Cu₃Si (space group No. 59) / PBEsol / enthalpy of formation: -0.11 eV atom⁻¹; vs experiment: Cu3Si (phase not stated): formation enthalpy = -13.6 kJ/mol
CrB-type NiB / PET-OMat-S (machine-learned potential) / enthalpy of formation: -0.22 eV atom⁻¹; vs experiment: formation enthalpy = -46 kJ/mol (quoted from thermochemical reference data)
Fe₃CoPd₂ (space group No. 10) / PBEsol / enthalpy of formation: 0.00 eV atom⁻¹
Cu₄NiAg (space group No. 38) / PET-OMat-S (machine-learned potential) / enthalpy of formation: 0.07 eV atom⁻¹
Y3PSb2 (space group I4/mmm) / PBEsol / enthalpy of formation: -1.31 eV atom⁻¹
Ag2SiTeSe2 (space group Cmc21) / r2SCAN / enthalpy of formation: -0.24 eV atom⁻¹
Bi₂TaVO₈ (space group No. 13), 2/2 SL / optB88-vdW (remark: doubtful: it includes the strain energy of another functional's geometry) / enthalpy of formation: -2.28 eV atom⁻¹
Hf₂Zr₂C (space group No. 99), 2/2 SL / r2SCAN / enthalpy of formation: -0.32 eV atom⁻¹
Hg₅ZnSeSTe₄ (space group No. 156), 2/2 SL / LDA (remark: doubtful: it includes the strain energy of another functional's geometry) / enthalpy of formation: -0.18 eV atom⁻¹
L12 TiPd3 (space group Pm-3m) / RPA@r2SCAN / enthalpy of formation: -0.67 eV atom⁻¹; vs experiment: TiPd3 (P63/mmc): formation enthalpy = -260 kJ/mol (powder, direct synthesis calorimetry)
Cu3In (space group I4/mmm) / r2SCAN / enthalpy of formation: 0.01 eV atom⁻¹
Mg₂Ag₃Hg (space group No. 164) / MACE-MPA-0 (machine-learned potential) / enthalpy of formation: -0.15 eV atom⁻¹
Sc₂ZrO (space group No. 194) / LDA (remark: doubtful: it includes the strain energy of another functional's geometry) / enthalpy of formation: -1.73 eV atom⁻¹
AuInGeSe₂S₂ (space group No. 81), 2/2 SL / PBEsol / enthalpy of formation: -0.30 eV atom⁻¹
ordered Ti₀.₇₅Hf₀.₂₅ (space group No. 194) / AM05 (remark: doubtful: it includes the strain energy of another functional's geometry) / enthalpy of formation: 0.02 eV atom⁻¹
ordered CuAsSe₀.₅S₀.₅ (space group No. 14), 2/2 SL / PBEsol / enthalpy of formation: -0.14 eV atom⁻¹
TaPt2 (space group Cmcm) / PBEsol / enthalpy of formation: -0.76 eV atom⁻¹
V₁₀PtRh (space group No. 51), 2/2 SL / HSE06 / enthalpy of formation: -0.35 eV atom⁻¹
Zn₂Hg₄TeSSe₄ (space group No. 8), 1/1 SL / SG4 / enthalpy of formation: -0.29 eV atom⁻¹
ordered Y₂CSe₀.₅S₀.₅ (space group No. 160), 2/2 SL / PBEsol / enthalpy of formation: -1.23 eV atom⁻¹
Th2CuAgP2O2 (space group P-4m2) / HSE06 (remark: doubtful: it includes the strain energy of another functional's geometry) / enthalpy of formation: -2.07 eV atom⁻¹
ordered SnZn₀.₅Cd₀.₅Te₂ (space group No. 156), 2/2 SL / r2SCAN+rVV10 / enthalpy of formation: -0.25 eV atom⁻¹
Cu₂ScAlO₄ (space group No. 166), 2/2 SL / r2SCAN / enthalpy of formation: -2.40 eV atom⁻¹
PuIr3B2 (space group P6/mmm) / PBEsol / enthalpy of formation: -0.60 eV atom⁻¹
FeRuP₂ (space group No. 44) / r2SCAN / enthalpy of formation: -0.21 eV atom⁻¹
β-CuCNS (space group R3m) / r2SCAN / enthalpy of formation: 0.10 eV atom⁻¹
BiSbNb2O8 (space group Cm), 1 + 1 superlattice / PBEsol / enthalpy of formation: -2.19 eV atom⁻¹
W₂CoIr (space group No. 51), 1/1 SL / LDA (remark: doubtful: it includes the strain energy of another functional's geometry) / enthalpy of formation: -0.13 eV atom⁻¹
SnAt₂, nanosheet / LDA+SOC (remark: doubtful: it includes the strain energy of another functional's geometry) / enthalpy of formation: -0.18 eV atom⁻¹
Ca₂PN₃ (space group No. 36) / SevenNet-0 (machine-learned potential) / enthalpy of formation: -1.12 eV atom⁻¹
ZrSeTe (space group No. 164) / LAK (remark: doubtful: it includes the strain energy of another functional's geometry) / enthalpy of formation: -1.20 eV atom⁻¹
Nb2Cd3Ir3 (space group R-3m), 1 + 1 superlattice / LDA / enthalpy of formation: 0.06 eV atom⁻¹